Fe2Ni5Pt [Pbam, No. 55]
functional: r2SCAN
ΔEf: -0.2 eV per atom

NbRuZr3 [R3m, No. 160]
functional: r2SCAN
ΔEf: -0.2 eV per atom

N3NbSr2 [C2/c, No. 15]
functional: SCAN+rVV10
remark: doubtful: it includes the strain energy of another functional's geometry
ΔEf: -1.4 eV per atom

Se5SiY5 [C2/m, No. 12]
functional: OFR2
remark: doubtful: it includes the strain energy of another functional's geometry
ΔEf: -1.9 eV per atom

AcBiCsKTe4 [P2/m, No. 10]
functional: SCAN
ΔEf: -1.1 eV per atom

ordered Ga0.25Al0.75P0.5Sb0.5 [Cm, No. 8]
functional: r2SCAN
ΔEf: -0.4 eV per atom

CoFe8 [I4/mmm, No. 139]
functional: MS0
remark: doubtful: it includes the strain energy of another functional's geometry
ΔEf: -0.1 eV per atom

Br4HgTl2 [C2/m, No. 12]
functional: PET-MAD-S 1.6 (machine-learned potential)
ΔEf: -0.9 eV per atom

F6KMnV [P312, No. 149]
functional: r2SCAN+rVV10
remark: doubtful: it includes the strain energy of another functional's geometry
ΔEf: -3.1 eV per atom

LuPd6Sc3Y2 [Immm, No. 71]
functional: PBEsol
ΔEf: -0.9 eV per atom

AlAu2 [Cmc21, No. 36]
functional: PET-OMat-S (machine-learned potential)
ΔEf: -0.3 eV per atom
experiment: AlAu2 (γ): formation enthalpy = -104.7 kJ/mol, or -0.3617 eV/atom

ordered PbS0.5Te0.25Se0.25, nanosheet
functional: PBEsol
ΔEf: -0.4 eV per atom

CuFe3Ni2 [C2, No. 5]
functional: HSE06
remark: doubtful: it includes the strain energy of another functional's geometry
ΔEf: 0.0 eV per atom

LiNaPb2Br4Cl2 [P1]
functional: PET-OMat-S+D3(BJ) (machine-learned potential)
ΔEf: -1.5 eV per atom

As2CaCu2F2Pb [Imma, No. 74]
functional: MS-PBEl
remark: doubtful: it includes the strain energy of another functional's geometry
ΔEf: -1.2 eV per atom

ordered Hf1.5Ti1.5Al0.25In0.75 [Fmm2, No. 42]
functional: r2SCAN
ΔEf: -0.2 eV per atom

In2S3 [Imm2, No. 44]
functional: r2SCAN+rVV10
remark: doubtful: it includes the strain energy of another functional's geometry
ΔEf: -0.8 eV per atom
experiment: In2S3 (I41/amd): formation enthalpy = -0.74 eV/atom (298 K, thermochemical tables)

AgAu8Zn6 [R-3, No. 148]
functional: PBEsol
ΔEf: -0.1 eV per atom

PdPt3Se5Te3 [R3, No. 146]
functional: MACE-MPA-0 (machine-learned potential)
ΔEf: -0.3 eV per atom

RaAg2SnS4 [I222]
functional: SCAN
remark: doubtful: it includes the strain energy of another functional's geometry
ΔEf: -0.9 eV per atom

Hf2RuSi2 [C2/m, No. 12]
functional: PET-OMAD-S (machine-learned potential)
ΔEf: -0.9 eV per atom

AgAlSTe [I212121, No. 24]
functional: PET-OMat-S (machine-learned potential)
ΔEf: -0.5 eV per atom

CoGe2 [I4/mcm, No. 140]
functional: MS-PBEl
remark: doubtful: it includes the strain energy of another functional's geometry
ΔEf: -0.2 eV per atom

Co2Mo3Rh2Ta [Fmm2, No. 42]
functional: PET-OMat-S (machine-learned potential)
ΔEf: -0.1 eV per atom

ordered TaW0.5Mo0.5C2 [P3m1, No. 156]
functional: SG4
remark: doubtful: it includes the strain energy of another functional's geometry
ΔEf: -0.2 eV per atom

Hf2S4Se2Ti [C2/m, No. 12]
functional: rev-vdW-DF2
ΔEf: -1.5 eV per atom

CuPd3Sr2Zn4 [P-4m2, No. 115]
functional: PET-MAD-S 1.6 (machine-learned potential)
ΔEf: -0.5 eV per atom

ordered Ca2Sn0.5Ge0.5Te3 [C2/m, No. 12]
functional: r2SCAN
ΔEf: -1.3 eV per atom

CuKMgSe2 [P2/c, No. 13]
functional: r2SCAN
ΔEf: -1.1 eV per atom

Nb4Pd7Pt5 [Cm, No. 8]
functional: BEEF-vdW
ΔEf: -0.5 eV per atom

ordered Sr0.5Ca0.5Pt4B [P6/mmm, No. 191]
functional: LDA
remark: doubtful: it includes the strain energy of another functional's geometry
ΔEf: -0.7 eV per atom

Y3PdZn2 [P4/mmm]
functional: SG4
remark: doubtful: it includes the strain energy of another functional's geometry
ΔEf: -0.5 eV per atom